First-principles data

At the r²SCAN level, Au$_3$In in Pmmn (-3% axial strain in the [001] direction) (remark: doubtful: the k-mesh, or the interpolation on it, may be too coarse) shows an energy relative to the unstrained cell of 3.408 meV/atom and a uniaxial stress, positive in tension of -1.469 GPa.
According to MACE-MPA-0 (machine-learned potential), Fe$_2$Co$_3$Ge in P-3m1 has a lowest optical phonon at the zone centre (negative if imaginary) of 141.2 cm⁻¹.
At the r2SCAN+D3(BJ) level, ordered Mg$_{0.8}$Zn$_{0.2}$S in I4/m shows a lowest optical phonon at the zone centre (negative if imaginary) of 55.27 cm⁻¹, a mean electronic relative permittivity of 5.508, a long-wavelength refractive index (mean over directions) of 2.347 and a birefringence (extraordinary less ordinary index) of 0.020.
At the HSE level, In$_2$SnS in I-42d (+2.25% axial strain in the [110] direction) shows a volume of 31 Å³ per atom.
At the r2SCAN+D3(BJ) level, Lu$_5$N$_4$ in R-3m shows a volume of 15 Å³ per atom.
At the GGA-PBEsol level, SrMg2As2 in P-3m1 (+3% uniaxial strain along [0001]) (remark: without LO-TO splitting) shows a top optical phonon of 268 cm⁻¹.
According to r²SCAN, ordered NbAs$_{0.25}$P$_{0.75}$ in C2 (-1.5% isotropic strain within the (001) plane) has a density of states within about 0.2 eV of the Fermi level of 0.097 states/eV per atom, an energy relative to the unstrained cell of 10.19 meV/atom and a mean in-plane stress, positive in tension of -6.906 GPa.
According to SCAN+rVV10, CaNiCuSi in P-6m2 (remark: doubtful: it includes the strain energy of another functional's geometry) has an energy of formation of -0.4 eV per atom.
At the HSE level, Ta$_3$CrMo$_2$Co$_3$Pt$_3$ in P-1 (remark: doubtful: it relaxed to a cell whose proportions differ from the given one's by over 8%) shows a volume of 15 Å³ per atom.
According to AM05, WAl in I4$_1$/amd has a density of states within about 0.4 eV of the Fermi level of 0.309 states/eV per atom and an energy relative to the P4/nmm structure of 67.03 meV/atom.
At the GGA-PBEsol level, osmium tetraphosphide in C222$_1$ (remark: without LO-TO splitting) shows a top optical phonon of 536 cm⁻¹.
According to r²SCAN, In$_3$Sn in I4/mmm has a volume of 27 Å³ per atom.
At the r²SCAN level, Cd5S2Se3 in R3m shows a lattice constant a of 4.263 Å, a lattice constant c of 52.27 Å, a density of 5.227 g/cm³ and a mean distance to the nearest neighbour of 2.595 Å.
At the GGA-PBEsol level, TiZr2Si2 in P4/mbm shows a volume of 17 Å³ per atom.
At the r²SCAN level, CaSnN2 in I-42d shows a theoretical smallest direct gap of 1.696 eV. In experiments on CaSnN2 (R-3m), the band gap is 2.3 eV (UV-vis diffuse reflectance).
At the GGA-PBEsol level, Pd$_3$Zn in Pm-3m shows a lowest optical phonon at the zone centre (negative if imaginary) of 140.6 cm⁻¹.
According to GGA-PBEsol, ordered LiBa$_{0.25}$Sr$_{0.75}$P in C2/m has an energy of formation of -1.0 eV per atom.
According to PET-OMAD-S+D3(BJ) (machine-learned potential), wurtzite BeO in P63mc has a volume of 7 Å³ per atom. When it is measured, the volume is 6.90 Å³/atom (diffraction).
According to HSE, YSeO in Cmce has a lowest optical phonon at the zone centre (negative if imaginary) of 72.47 cm⁻¹.
At the GGA-PBEsol level, ordered Rb$_{0.75}$Li$_{0.25}$I$_2$ in Cm shows an energy of formation of -1.1 eV per atom.
According to r²SCAN, Cd$_2$HgZn$_3$Te$_6$ in P3m1 has a theoretical band gap of 0.8 eV.
According to SevenNet-0 (machine-learned potential), BaAsBS4 in C2/m has a lowest optical phonon at the zone centre (negative if imaginary) of -54.08 cm⁻¹.
At the r2SCAN+rVV10 level, nickel(II) telluride in R-3m (remark: without LO-TO splitting) shows a top optical phonon of 255 cm⁻¹.
According to r²SCAN, Rb6H4IBr in C2/m (remark: doubtful) has a hole mass (harmonic mean over directions) of 2.708 m_e.